PBEsol run on titanium [No. 225] finished: bulk elastic modulus = 116 GPa; vs experimental value: Ti (phase not stated): bulk modulus = 109.5 GPa (80 K)
LDA run on Fe4SnGe7 [Amm2], +2% biaxial strain in the (100) plane finished: theoretical E_gap = 0.0 eV
PBE run on cesium hexachloroplatinate(IV) [No. 225], -0.75% [001] uniaxial strain finished: total (electronic + ionic) dielectric constant = 6
MACE-MPA-0 (machine-learned potential) run on Li2PdO2 [No. 12] finished: heat of formation = -1.2 eV per atom
PBE run on Mg2AuIn [No. 25], biaxially strained by +1% in the (010) plane finished: longest In–neighbour distance in the first coordination sphere = 3.496 Å, strain component in the direction normal to (010) = -0.724 %
PBE run on cubic calcium zirconium trioxide finished: mean atomic volume = 14 Å³ per atom; vs experimental value: volume = 12.99 Å³/atom (diffraction)
LDA run on cubic double perovskite barium yttrium niobate finished: theoretical direct band gap = 2.959 eV; vs experimental value: band gap = 3.8 eV (powder, diffuse reflectance)
rev-vdW-DF2 run on Ge2SbGaTe5 [No. 156], biaxially strained by +1.6% in the (0001) plane (remark: doubtful) finished: near-Fermi-level density of states (DOS, window half-width ≈ 0.2 eV) = 0.255 states/eV per atom
PBE run on Sr2CP2Cl2 [No. 12] finished: theoretical direct band gap = 1.720 eV
PET-MAD-S 1.6 (machine-learned potential) run on Sr3Nb2O8 [No. 166] finished: mean atomic volume = 16 Å³ per atom
PBE+U run on NaCuFeF6 [No. 150] finished: largest local magnetic moment (spin contribution) = 4.410 Bohr magnetons
PBE run on Sc4SeS5, sheet (remark: doubtful) finished: VBM depth below vacuum = 6.5 eV
PBE run on PbSnO2 [No. 160] finished: theoretical direct band gap = 1.330 eV
LDA run on ordered Ga0.5Al0.5As0.5Sb0.5 [No. 25], biaxially strained by -3% in the (001) plane finished: mean atomic volume = 24 Å³ per atom
PET-OMat-S (machine-learned potential) run on ordered In0.5Ga0.5P [No. 156], biaxially strained by -0.8% in the (0001) plane (remark: without LO-TO splitting) finished: highest Γ-point phonon frequency = 342 cm-1; vs experimental value: unstrained In0.5Ga0.5P (alloy, F-43m): highest zone-centre phonon = 372 cm⁻¹ (infrared transmission)
PBE run on silver(I) tellurite [No. 12] finished: theoretical direct band gap = 0.949 eV